Computed values

vdW-DF-cx predicts that Co3Fe (No. 221) (remark: doubtful: it includes the strain energy of another functional's geometry) has a formation energy of 0.03 eV atom⁻¹. DFT (PBE) gives In5PAs2Sb2 (No. 160) a formation energy of -0.16 eV atom⁻¹. DFT (LDA) predicts that 1T-CrTe2 (remark: doubtful: it includes the strain energy of another functional's geometry) has a formation energy of -0.04 eV atom⁻¹. DFT (PBE) predicts that AlMg6B3S12 (No. 6) has a formation energy of -1.00 eV atom⁻¹. DFT (PBEsol) predicts that In2AlSc3N6 (No. 25) has a formation energy of -1.12 eV atom⁻¹. DFT (LDA) predicts that Zn2Mg2Si4P5N3 (No. 1) (remark: doubtful: it includes the strain energy of another functional's geometry) has a formation energy of -0.60 eV atom⁻¹. PBE+D3(BJ) predicts that ordered Bi2Se1.5Te1.5 (No. 10) has a formation energy of -0.30 eV atom⁻¹. DFT (PBE) predicts that Ni3CoRh (No. 44) (remark: doubtful: it includes the strain energy of another functional's geometry) has a formation energy of 0.04 eV atom⁻¹. PET-OMat-S (machine-learned potential) gives FeNi3 (No. 139) a formation energy of -0.07 eV atom⁻¹. r2SCAN+rVV10 predicts that SnSb2Se2Te2 (No. 160) (remark: doubtful: it includes the strain energy of another functional's geometry) has a formation energy of -0.23 eV atom⁻¹. DFT (PBE) predicts that Nb2CN (No. 166) (remark: doubtful: it includes the strain energy of another functional's geometry) has a formation energy of -0.82 eV atom⁻¹. vdW-DF gives GaPt (No. 198) (remark: doubtful: it includes the strain energy of another functional's geometry) a formation energy of -0.48 eV atom⁻¹. When it is measured, the formation enthalpy is -114.6 kJ/mol (298 K, direct synthesis calorimetry). DFT (PBEsol) predicts that TaNb2WO8 (Cmm2) has a formation energy of -2.45 eV atom⁻¹. r2SCAN+D4 gives a two-dimensional (2D) nanosheet of BiSbTe3 (No. 10) (1 ML) (remark: doubtful: it includes the strain energy of another functional's geometry) a formation energy of -0.15 eV atom⁻¹. DFT (PBE) gives ordered ZnS0.8Se0.2 (No. 160) (remark: doubtful: it includes the strain energy of another functional's geometry) a formation energy of -0.80 eV atom⁻¹. DFT (PBEsol) predicts that Cs2SiF6 (No. 225) has a formation energy of -3.18 eV atom⁻¹. In the lab, it shows a formation enthalpy of -3.226 eV/atom (298 K). DFT (PBE) predicts that Ni2Mo2W (No. 12) has a formation energy of 0.08 eV atom⁻¹. DFT (LDA) predicts that Si2Ge3C7 (Cm) (remark: doubtful: it includes the strain energy of another functional's geometry) has a formation energy of 0.69 eV atom⁻¹. PW91 predicts that IrTiO4 (No. 14) (remark: doubtful: it includes the strain energy of another functional's geometry) has a formation energy of -1.95 eV atom⁻¹. DFT (PBE) gives Ru3ScZr2P3 (No. 38) a formation energy of -1.14 eV atom⁻¹. MACE-MPA-0 (machine-learned potential) gives TaNbAs3P (Cm) a formation energy of -0.53 eV atom⁻¹. SevenNet-0 (machine-learned potential) gives SnPb3Se2S2 (Pmm2) a formation energy of -0.52 eV atom⁻¹. DFT (PBEsol) gives Cd2P3Cl (C2/c) a formation energy of -0.36 eV atom⁻¹. PBE+D3(BJ) predicts that a two-dimensional (2D) nanosheet of MoTe2 (No. 11) (1 ML) has a formation energy of -0.13 eV atom⁻¹.